## Cu4As in I4/m
DFT-HSE06 results
volume per atom: 13 A^3/atom

## tetragonal Au₂PtMg₃ in P4/mmm
DFT-PBEsol results
heat of formation: -0.7 eV/atom

## tetragonal MgSrO₂ in P4/mmm
DFT-PBEsol results
B_0: 112 GPa

## orthorhombic PtIrNiNb in Pmmm
DFT-PBEsol results
minimum optical phonon frequency ω_min at the Γ point (imaginary modes negative): 79.04 cm⁻¹

## YAlO3 in R-3
DFT-PBEsol results
volume per atom: 11 A^3/atom
experiment: YAlO3 (P63/mmc): volume = 12.34 Å³/atom (diffraction)

## rhombohedral NbTe₂ in R3m
rVV10 results
D(E) averaged from about 0.2 eV below to about 0.2 eV above E_F: 1.017 states/eV per atom
Fermi-surface average of v_F: 2.372 10⁵ m/s

## cubic ZrS₂ in Fd3̄m
DFT-PBEsol results
minimum optical phonon frequency ω_min at the Γ point (imaginary modes negative): 59.14 cm⁻¹
mean phonon thermal conductivity κ_ph at a temperature of 300 K: 4.894 W/m·K
isotopically pure lattice thermal conductivity κ_pure at 300 K, averaged over x, y and z: 4.947 W/m·K
experiment: ZrS2 (P-3m1): thermal conductivity = 2.22 W/(m K)

## monoclinic Al₂GaInN₃As in Pm
DFT (LDA) results
remark: doubtful: it includes the strain energy of another functional's geometry
mixing energy relative to Ga₂Al₂N₃As and In₂Al₂N₃As in the Pm structure: 47.15 meV atom⁻¹

## hexagonal Hg₃S₂Te in P6₃mc
PBEsol+D3(BJ) results
volume per atom: 28 A^3/atom

## Mn2Fe4AlSn5 in Immm
DFT-r2SCAN results
volume per atom: 18 A^3/atom

## monoclinic MoWSiGe₃ in Cm, -1% [100] uniaxial strain
HSEsol results
calculated band gap: 0.0 eV

## cubic TaCrF₆ in Fm3̄m
DFT-HSE06 results
remark: doubtful: it includes the strain energy of another functional's geometry
heat of formation: -2.9 eV/atom